First-principles data

Within r²SCAN, Na1 Pb1 Sb1 in P63mc, #186 is found to have a lowest optical phonon at the zone centre (negative if imaginary) of 31.02 cm⁻¹. Within r²SCAN, K2 O6 Ru1 Y1 in Fm-3m, #225 (remark: without LO-TO splitting) is found to have a highest zone-center phonon of 816 cm⁻¹. Within PET-OMat-S (machine-learned potential), MgSc2Pd3 in P4/mmm (+3.6% uniaxial strain along [110]) is found to have an energy relative to the unstrained cell of 6.680 meV/atom and a uniaxial stress, positive in tension of 3.398 GPa. Within GGA-PBEsol, NbIrCo2 in P4/mmm (+0.8% biaxial strain in the (110) plane) is found to have a lowest optical phonon at the zone centre (negative if imaginary) of 145.3 cm⁻¹, an electron-phonon coupling constant λ of 0.239 and an electrons' mean free path at 300 K of 9.707 nm. Cu3 S4 Sb1 in P-43m, #215 ([111] axis strained uniaxially by -1.2%) was studied in PET-OMat-S (machine-learned potential), where its energy relative to the unstrained cell equals 0.659 meV/atom and its uniaxial stress, positive in tension equals -0.894 GPa. Within HSE, B2 Ir1 Mn2 in Cmmm, #65 (remark: without LO-TO splitting) is found to have a highest zone-center phonon of 758 cm⁻¹. K2AgSb in Cmcm was studied in PET-OMat-S+D3(BJ) (machine-learned potential), where its volume equals 32.9 Å³ per atom. In experiments on K2AgSb (C2221), the volume is 33.97 Å³/atom (diffraction). W7Cu in C2/m (on the lattice of W7Ag) was studied in HSE, where its density of states within about 0.2 eV of the Fermi level equals 0.335 states/eV per atom. Within HSE, In7PAs6 in R3m (+2% uniaxial strain along [11-20]) is found to have a theoretical smallest direct gap of 0.361 eV, an energy relative to the unstrained cell of 2.828 meV/atom and a uniaxial stress, positive in tension of 1.619 GPa. Within GGA-PBEsol, Co1 Hf2 V3 in R-3m, #166 ([11-20] axis strained uniaxially by +2%) (remark: without LO-TO splitting) is found to have a highest zone-center phonon of 329 cm⁻¹. Ca2 Co4 Ge1 Sb1 Si2 in Amm2, #38 was studied in GGA-PBEsol, where its volume equals 15.8 Å³ per atom. Within N12, rock-salt TaC in Fm-3m (+1.5% uniaxial strain along [111]) is found to have a lowest optical phonon at the zone centre (negative if imaginary) of 583.7 cm⁻¹.